Computed values

We ran PBE0 on Hf on Ge's site next to a vacancy of Ge in alpha-quartz GeO2 (space group P3121) (remark: Hf_Ge–v_Ge(-2) can rearrange into a lower defect; v_Ge can rearrange into a lower defect) and found that its E_b (positive = bound) for Hf_Ge⁰ + V_Ge²⁻ → (Hf_Ge-V_Ge)²⁻ is 1.56 eV.
We ran r²SCAN with HSE06 band edges on an O-on-P substitution (O_P) in beta-CdP₂ (space group P4₃2₁2) (site 8b at 0.02 0.02 0.63) (remark: further charges may be stable) and found that its no-phonon line energy for electron trapping by the defect in charge state +1 is 1.10 eV, its relaxation energy for electron capture in charge state +1 is 0.77 eV, its average phonon energy for electron capture in charge state +1 is 7 meV, its Huang–Rhys factor S (lower bound, electron capture, q = +1) is 104.6 and its classical barrier for electron capture by multiphonon emission at a center of charge +1 is 0.03 eV.
We ran r²SCAN+rVV10 with HSE06 band edges on a Re-on-W substitution (Re_W) in WMoTe₂Se₂ (space group P6̄m2) and found that its luminescence band width at 300 K for capture of a hole by the defect with charge 0 is 0.23 eV.
When an O-on-F substitution (O_F) in CaF₂ (space group Pnma) (site 4c at 0.48 0.25 0.84, in the growth that favours it most) is calculated with r²SCAN with HSE06 band edges, the E_form at the VBM (q = +3) is -1.01 eV, the E_form at the VBM (q = +2) is -1.27 eV, the E_form at the VBM (q = +1) is -0.23 eV, the E_form at the VBM (q = 0) is 1.48 eV and the E_form at the VBM (q = -1) is 5.73 eV.
We ran HSE on the (011) facet of KDy(SO₄)₂·H₂O (space group P2₁/c) (terminated by H over 2 O (out of O₂H), half a layer of K₂O₂H₂, H (out of O₂H) and O, from the bulk band edges) (remark: 4f levels left out) and found that its E_vac − E_CBM is 0.6 eV.
When the (101) facet of Zn₂SnSiAs₄ (space group I4̄) (terminated by Zn over As) is calculated with r²SCAN, the E_vac − E_F is 5.0 eV.
We ran r²SCAN with HSE06 band edges on an O vacancy (V_O) in beta-Zn₂P₂O₇ (space group C2/m) (site 8j at 0.22 0.15 0.22, in the growth that favours it most) (remark: further charges may be stable) and found that its formation energy (E_F = E_g/2) is 1.31 eV.
When the (0001) facet of Ti₄SiN₃ (space group P6₃/mmc) (terminated by Si over Ti) is calculated with r²SCAN, the E_vac − E_F is 5.7 eV.
When a Mg-on-Dy substitution (Mg_Dy) in DyOF (space group R3̄m) is calculated with r²SCAN with HSE06 band edges (remark: further charges may be stable), the no-phonon line energy for electron trapping by the defect in charge state 0 is 5.04 eV, the relaxation energy for electron capture in charge state 0 is 1.40 eV, the average phonon energy for electron capture in charge state 0 is 43 meV, the Huang–Rhys factor S (lower bound, electron capture, q = 0) is 32.2, the classical barrier for electron capture by multiphonon emission at a center of charge 0 is 2.37 eV and the PL band maximum ħω_max for radiative capture of a CBM electron in charge state 0 is 3.64 eV.
We ran r²SCAN+rVV10 on Tl₂(SeO₃)₃ (space group P2₁/c) and found that its volume per atom is 15 Å³/atom. Measurements on Tl2(SeO3)3 (P21/c) find a volume of 15.23 Å³/atom (120 K, diffraction).
When the (101̄1) facet of BaCa₂P₂ (space group P3̄m1) (terminated by Ca over P) is calculated with r²SCAN+rVV10, the surface energy σ is 0.6 J/m^2.
We ran r²SCAN+rVV10 with HSE06 band edges on an In vacancy (V_In) in In₄Se₃ (space group Pnnm) (site 4g at 0.1 0.43 0, in the growth that favours it most) and found that its E_form at the VBM (q = 0) is 0.78 eV and its E_form at the VBM (q = -1) is 0.79 eV.